compound	symmetry	system	functional	remark	result	measured
V2O5	C2/c	on the lattice of Nb2O5	DFT-HSE06	-	theoretical VBM–CBM gap 3.55 eV	unstrained V2O5 (Pmmn): band gap = 2.35 eV
WHfCSi	R3m	-1.6% biaxial strain in the (0001) plane	DFT-PBEsol	-	density of states within about 0.2 eV of the Fermi energy 0.541 states/eV per atom; Fermi-surface average of vF 4.056 10⁵ m/s; ΔE vs. the undeformed cell 5.516 meV per atom; average in-plane stress (tensile positive) -3.597 GPa	-
β-FeB	Pnma	+2% biaxial strain in the (001) plane, other dimensions held	DFT-PBE	-	avg. NN distance rNN 1.978 Å; shortest B nearest-neighbour distance 1.812 Å; maximum first-shell B–neighbour separation r_max 1.812 Å	-
Hf2BiKO6	Amm2	-	mBJ	doubtful	average electron effective mass 1.35 mₑ	-
AsFeNi2O6	R3	-	DFT-r2SCAN	-	magnetic moment 0.50 μB per atom	-
SbB2As3	P-3m1	-	PBE+D3(BJ)	-	density of states within about 0.4 eV of the Fermi energy 0.311 states/eV per atom	-
vacancy-ordered double perovskite Cs2SnCl6	Fm-3m	-	PET-OMAD-S (machine-learned potential)	-	atomic volume 30.8 Å3/atom	volume = 30.97 Å³/atom (diffraction)
Sc2O3	R3m	-	DFT-PBEsol	-	atomic volume 12.1 Å3/atom	Sc2O3 (Ia-3): volume = 11.92 Å³/atom (diffraction)
NbNaO3	P4mm	-	DFT-PBEsol	-	ΔHf -2.55 eV/atom	NbNaO3 (rhombic, Pbcm): formation enthalpy = -1325 kJ/mol, or -2.747 eV/atom (298 K)
GaInSe2	R3m	at 2 GPa	SevenNet-0+D3(BJ) (machine-learned potential)	-	lowest zone-center optical phonon frequency (negative if imaginary) 34.70 cm^-1	-
theta-Ga2Cu	-	+1% uniaxial strain along [110]	DFT-PBE	-	mean transverse strain ε_trans -0.203 %	-
wolframite-type TaScO4	P2/c	at 5 GPa	PET-OMat-S (machine-learned potential)	-	atomic volume 11.6 Å3/atom	-
Be2Ge	Fm-3m	-	MACE-MPA-0 (machine-learned potential)	-	lowest zone-center optical phonon frequency (negative if imaginary) 288.6 cm^-1	-
InS	-	free-standing 2D crystal, +1.5% biaxial strain in its plane	HSE06@PBE	-	ionization potential (IP) 6.81 eV	-
In3Au2Pd	Cmmm	-	DFT-r2SCAN	doubtful	density of states within about 0.4 eV of the Fermi energy 0.352 states/eV per atom	-
WNbS3Te	P3m1	-	r2SCAN+rVV10	doubtful: it includes the strain energy of another functional's geometry	ΔHf -0.88 eV/atom	-